Simulation summary

formula & symmetry & system & method & remark & highest-frequency Γ mode without LO–TO splitting [cm^-1] & experiment \\
\hline
MgSnBr$_6$ (magnesium tin bromide) & #148 & - & r²SCAN+D3(BJ) & without LO-TO splitting & 227 & - \\
SnAs$_3$ (tin arsenide) & #25 & - & LDA & without LO-TO splitting & 196 & - \\
HgCdSe$_2$ (mercury cadmium selenide) & #156 & using the HgZnSe$_2$ cell parameters & PBEsol & without LO-TO splitting & 222 & - \\
W$_4$Si$_3$Ge$_5$ & #44 & under 10 GPa & r2SCAN & without LO-TO splitting & 392 & - \\
epsilon-SnAg$_3$ & #59 & under uniaxial strain of +1.5% in the [010] direction, other dimensions fixed & r2SCAN & without LO-TO splitting & 148 & - \\
Rb2CdF2I2 & I4/mmm & - & PBEsol & without LO-TO splitting & 201 & - \\
CdHf3N4 & Pm-3m & - & PBEsol & doubtful; without LO-TO splitting & 543 & - \\
SnSb$_2$Te$_4$ & #166 & -1.2% (0001) biaxial strain & BEEF-vdW & without LO-TO splitting & 161 & unstrained SnSb2Te4 (R-3m): highest zone-centre phonon = 160.9 cm⁻¹ (Raman scattering) \\